TaTi3Si4 in No. 6
functional: r2SCAN+SOC
near-Fermi-level density of states (DOS, window half-width ≈ 0.2 eV): 0.468 states/eV per atom

CuGePTe in R3m
functional: LDA (VWN)
calculated bandgap energy: 0.00 eV

ramsdellite TiO2 in Pnma
functional: PBEsol
remark: without LO-TO splitting
highest Γ-point phonon frequency: 837 cm⁻¹
experiment: TiO2 (rutile, P42/mnm): highest zone-centre phonon = 826 cm⁻¹ (Raman)

BeCd3S4 in No. 215, -0.5% (001) biaxial strain
functional: r2SCAN
strain energy per atom: 0.245 meV/atom
average in-plane stress (σ_xx + σ_yy)/2 (tensile > 0): -0.358 GPa

Au2Cu3 in R-3m
functional: LDA
ΔH_f: 0.13 eV atom⁻¹

Rb2SrIn in No. 123
functional: rev-vdW-DF2
lowest ω_opt(Γ) (< 0 if imaginary): 20.58 cm⁻¹

TaW2VP4 in No. 187
functional: PBEsol
remark: without LO-TO splitting
highest Γ-point phonon frequency: 441 cm⁻¹

AuCu3Zn4 in No. 123
functional: LDA
near-Fermi-level density of states (DOS, window half-width ≈ 0.2 eV): 0.252 states/eV per atom